First-principles data

TeZn, (10-10) thin film, ca. 11 Å thick by HSE06@PBE -> theoretical minimum direct energy gap 2.563 eV
LiBiO3 (R-3c) by DFT-PBE -> theoretical minimum direct energy gap 0.642 eV; vs measured: LiBiO3 (Pccn): optical gap 1.8 eV (diffuse reflectance)
Ga5P4As (Cm), (010) surface, 3.9 Å film by HSE06@PBE -> theoretical minimum direct energy gap 2.712 eV; vs measured: GaP0.8As0.2 (alloy, F-43m): smallest direct gap 2.44 eV (polycrystal, 1e+17 carriers per cm³, 300 K, electroreflectance)
GeO4Zr (Cmmm), (1 0 0)-oriented surface, 6.5 Å slab by HSE06@PBE -> theoretical minimum direct energy gap 3.396 eV
cubic BaF2 by DFT-r2SCAN -> theoretical minimum direct energy gap 7.250 eV; vs measured: smallest direct gap 11.0 eV (far-UV reflectance)
alpha-quartz GeO2 (P3221), (0001) surface, 7.6 Å film by HSE06@PBE -> theoretical minimum direct energy gap 4.601 eV; vs measured: bulk GeO2 (hexagonal, quartz type, P3121): band gap 6.6 eV
alpha-BrHfN, two-dimensional structure, 1-layer slab by GLLB-SC -> theoretical minimum direct energy gap 3.787 eV
ordered In0.5Ga0.5N (Pmc21), (0 1 0)-oriented surface, 17.5 Å slab by DFT-PBE -> theoretical minimum direct energy gap 0.542 eV; vs measured: In0.5Ga0.5N (alloy, wurtzite, P63mc): band gap 1.75 eV (film, 295 K, optical absorption)
α-SeSn by DFT (LDA) -> theoretical minimum direct energy gap 0.598 eV; vs measured: smallest direct gap 1.2 eV (orthorhombic, 300 K)
TiSn2S3Se3 (R3), sheet, 1 layer by DFT-HSE06 -> theoretical minimum direct energy gap 1.362 eV
Ga2Se3 (P6122), (0001)-oriented surface, 9.6 Å slab by DFT-PBEsol -> theoretical minimum direct energy gap 1.200 eV; vs measured: bulk Ga2Se3 (α, sphalerite, F-43m): smallest direct gap 2.1 eV
Cl3HRb4 (P4/mmm), (1 1 0)-oriented surface, 9.7 Å slab by PBE0@PBE -> theoretical minimum direct energy gap 4.699 eV
Cu2SnS3 (Cc), (010) surface, 11.4 Å film by DFT-r2SCAN -> theoretical minimum direct energy gap 0.266 eV
MgO2Pb (P4mm) by rev-vdW-DF2 -> theoretical minimum direct energy gap 2.432 eV
AsIn3Sb2 (P3m1), (11-20)-oriented surface, 4.5 Å slab by revPBE -> theoretical minimum direct energy gap 1.577 eV
pseudobrookite MgO5Ti2, (0 0 1)-oriented surface, 5.1 Å slab by DFT-PBEsol -> theoretical minimum direct energy gap 3.033 eV; vs measured: bulk MgO5Ti2 (pseudobrookite, Cmcm): band gap 3.4 eV